DFT results

Nb2Ru4CuAl3 (Amm2) by PET-MAD-S 1.6 (machine-learned potential) => volume per atom 14.4 Å³ per atom
CsSnClI2 (P4/mmm), at 1 GPa by PBEsol => volume per atom 40.2 Å³ per atom
Ni4SiGe3 (Pm), ε_biax = -1.6% in the (100) plane by LDA => volume per atom 12.4 Å³ per atom
Co3NiSi4 (R3), -1% biaxial strain in the (0001) plane by PET-OMAD-S (machine-learned potential) => volume per atom 10.5 Å³ per atom
pyrite-type NiS2 (Pa-3), -1% biaxial strain in the (001) plane by PBEsol => volume per atom 13.9 Å³ per atom [measured: unstrained NiS2 (Pa-3): volume = 15.32 Å³/atom (295 K, diffraction)]
Fe2Si (P63/mmc) by MACE-MPA-0 (machine-learned potential) => volume per atom 11.1 Å³ per atom
SnGa4Se7 (Pc), -0.5% axial strain in the [001] direction by PBEsol => volume per atom 26.1 Å³ per atom [measured: unstrained SnGa4Se7 (Pc): volume = 26.25 Å³/atom (293 K, diffraction)]
Cd4SSe2Te (Pm), -1.5% axial strain in the [010] direction by Stillinger-Weber (force field) => volume per atom 28.2 Å³ per atom
Pb4P2S5Te2 (R-3m) by LDA => volume per atom 24.0 Å³ per atom
CdGeP2 (R3m) by LDA => volume per atom 22.2 Å³ per atom [measured: CdGeP2 (I-42d): volume = 22.15 Å³/atom (diffraction)]
B1 ZnO by r2SCAN (remark: doubtful) => volume per atom 9.8 Å³ per atom [measured: ZnO (P63mc): volume = 11.80 Å³/atom (diffraction)]
layered LiVS2 by PBE (remark: doubtful) => volume per atom 15.0 Å³ per atom [measured: volume = 15.19 Å³/atom (diffraction)]
Ba2HgH6 (I4/mmm) by PET-OMAD-S (machine-learned potential) => volume per atom 14.3 Å³ per atom
3R-MoSSe by MACE-MPA-0+D3(BJ) (machine-learned potential) => volume per atom 18.7 Å³ per atom
zinc-blende HgSe (F-43m), ε_biax = -2.4% in the (111) plane by PBEsol+D3(BJ)-ATM => volume per atom 27.4 Å³ per atom [measured: unstrained HgSe (F-43m): volume = 28.07 Å³/atom (diffraction)]
NiAs-type TiSe (P63/mmc) by r2SCAN => volume per atom 17.2 Å³ per atom [measured: volume = 17.06 Å³/atom (diffraction)]
BaMgTe4 (P21/c) by PBEsol => volume per atom 36.1 Å³ per atom
HfTi2N2O (I4mm), ε_biax = -1.5% in the (001) plane by PET-OMat-S (machine-learned potential) => volume per atom 10.3 Å³ per atom
TiTaMo2 (P4/mmm) by PET-OMAD-S (machine-learned potential) => volume per atom 15.8 Å³ per atom
InGaS2 (R3m) by PBE+D3(BJ) => volume per atom 23.7 Å³ per atom
Zn2PCl (P3m1), +1% biaxial strain in the (0001) plane by PBE+D3(BJ) => volume per atom 22.5 Å³ per atom
LaInPb (I41md) by PET-OMat-S (machine-learned potential) => volume per atom 32.4 Å³ per atom
Cu3TaAs2I2 (Cmm2) by PET-MAD-S 1.6 (machine-learned potential) => volume per atom 25.4 Å³ per atom
Mg2SiO4 (P-3m1), ε_biax = -3% in the (10-10) plane by PET-OMat-S+D3(BJ) (machine-learned potential) => volume per atom 10.1 Å³ per atom [measured: unstrained Mg2SiO4 (Pnma): volume = 10.37 Å³/atom (diffraction)]